Computed values

## Li3SbTe4 [No. 25]
DFT (r2SCAN) results
density of states within about 0.4 eV of the Fermi energy: 0.367 states/eV per atom

## ordered In0.5Ga0.5P [No. 31], +4.5% shear strain between [001] and [100]
DFT (PBEsol) results
average nearest-neighbor distance: 2.394 Å
shortest Ga–neighbor distance in the first coordination shell: 2.345 Å
longest center-to-vertex distance in the Ga coordination polyhedron: 2.414 Å

## I2V [No. 164]
DFT-LDA results
remark: doubtful
conduction-band effective mass: 0.72 m0

## MoN3W2 [No. 187], -2% uniaxial strain along [1-100]
LAK results
density of states within about 0.2 eV of the Fermi energy: 0.524 states/eV per atom

## InSbTe3, atomically thin sheet
DFT (r2SCAN) results
remark: doubtful
EA: 4.48 eV

## ScInO3 [C2/m]
DFT (PBEsol) results
volume: 12.5 Å^3/atom

## rock-salt SnSe [Fm-3m]
AM05 results
B0: 54 GPa
experimental value: SnSe (GeS-type orthorhombic (Phase I), Pnma): bulk modulus 39.8 GPa (powder, 300 K, EOS fit to synchrotron XRD P-V data)

## AlAs3In2 [No. 21]
DFT (PBE) results
remark: doubtful: it includes the strain energy of another functional's geometry
energy relative to the I-4m2 ordering: -4.216 meV atom⁻¹

## K2FeGaF7 [Imma]
PBE+U results
cell parameter a: 7.694 Å
unit-cell parameter b: 10.83 Å
cell parameter along the c axis: 8.036 Å

## NbP3Ta2 [No. 189]
DFT (r2SCAN) results
density of states within about 0.4 eV of the Fermi energy: 0.180 states/eV per atom

## ordered In0.5Ga1.5O3 [No. 8]
GFN1-xTB (tight binding) results
volume: 11.9 Å^3/atom

## cubic BaO3Sn, started as P4mm
DFT (PBEsol) results
energy per atom referenced to the Pm-3m structure: -0.02 meV atom⁻¹

## As2Ga3Sb [No. 119]
HSE03 results
computed bandgap: 0.73 eV

## Cl3Mg2PSn [No. 123]
SevenNet-l3i5 (machine-learned potential) results
C44: 18.69 GPa

## NbO6Sr2Zr [No. 123]
optB88-vdW results
density of states within about 0.2 eV of the Fermi energy: 0.215 states/eV per atom

## Ag2GaAlO4 [P-3m1]
DFT (PBEsol) results
static dielectric constant ε0: 11.0